intermetallic HfNb$_{2}$ (Fd$\bar{3}$m); WC; density of states N(E) averaged over approximately E$_{F}$ ± 0.2 eV 1.915 states/eV per atom
intermetallic NbMoCo$_{6}$ (P$\bar{6}$m2), -1.5% uniaxial strain along [0001]; LDA (VWN) (remark: doubtful); density of states N(E) averaged over approximately E$_{F}$ ± 0.2 eV 1.034 states/eV per atom
scandium magnesium germanide ScMgGe (P6$_{3}$/mmc); r²SCAN; density of states N(E) averaged over approximately E$_{F}$ ± 0.2 eV 0.373 states/eV per atom
Co2Pd2Mn (R3m); LAK; density of states N(E) averaged over approximately E$_{F}$ ± 0.2 eV 0.569 states/eV per atom; spin polarization near E$_{F}$ -56.34 %; largest local spin magnetic moment μ$_{spin}$ 3.766 μB
copper gallium tin nitride CuGa$_{2}$SnN$_{4}$ (P$\bar{6}$m2); PBE+D3; density of states N(E) averaged over approximately E$_{F}$ ± 0.2 eV 0.204 states/eV per atom
ordered Si$_{0.5}$Ge$_{2.5}$C (P3m1); rev-vdW-DF2; density of states N(E) averaged over approximately E$_{F}$ ± 0.2 eV 0.293 states/eV per atom
ordered Ti$_{0.5}$Hf$_{0.5}$Si$_{2}$ (F222); WC; density of states N(E) averaged over approximately E$_{F}$ ± 0.2 eV 0.339 states/eV per atom
intermetallic MnFeNi$_{6}$ (Fm$\bar{3}$m); GGA-PBEsol; density of states N(E) averaged over approximately E$_{F}$ ± 0.2 eV 0.781 states/eV per atom; spin polarization near E$_{F}$ -38.96 %; largest local spin magnetic moment μ$_{spin}$ 3.275 μB
WReS2Te2 (P-6m2), at 6 GPa; PBE+D3(BJ); density of states N(E) averaged over approximately E$_{F}$ ± 0.2 eV 0.353 states/eV per atom
intermetallic IrCoAl$_{2}$ (P4/mmm), -2% uniaxial strain along [110]; GGA-PBE; density of states N(E) averaged over approximately E$_{F}$ ± 0.2 eV 0.273 states/eV per atom; avg. Fermi velocity v$_{F}$ 4.601 10⁵ m/s; spin polarization near E$_{F}$ 36.48 %; largest local spin magnetic moment μ$_{spin}$ 0.364 μB
CHf$_{2}$N$_{3}$Nb$_{2}$ (R$\bar{3}$m); r²SCAN; density of states N(E) averaged over approximately E$_{F}$ ± 0.2 eV 0.326 states/eV per atom
tin platinum selenide SnPt$_{2}$Se$_{6}$ (P$\bar{3}$m1), +1% biaxial strain in the (0001) plane; optB88-vdW; density of states N(E) averaged over approximately E$_{F}$ ± 0.2 eV 0.117 states/eV per atom
AlAuBrP (R3m); LDA (VWN); density of states N(E) averaged over approximately E$_{F}$ ± 0.2 eV 0.292 states/eV per atom; avg. Fermi velocity v$_{F}$ 4.389 10⁵ m/s
AlAs$_{2}$B$_{3}$N$_{2}$ (P3m1), on the lattice of B3AlN2P2; rSCAN; density of states N(E) averaged over approximately E$_{F}$ ± 0.2 eV 0.015 states/eV per atom
ordered GaSb$_{0.75}$As$_{0.25}$ (P$\bar{4}$3m); GGA-PBEsol (remark: doubtful); density of states N(E) averaged over approximately E$_{F}$ ± 0.2 eV 0.042 states/eV per atom
yttrium vanadium oxide YVO$_{3}$ (Imma), -2% uniaxial strain along [010]; GGA-PBE; density of states N(E) averaged over approximately E$_{F}$ ± 0.2 eV 0.544 states/eV per atom; spin polarization near E$_{F}$ 99.89 %; largest local spin magnetic moment μ$_{spin}$ 1.756 μB; vs observed: YVO3 (Pnma): ordered moment = 1.72 μB (for V, at 10 K, by neutron diffraction, on a single crystal)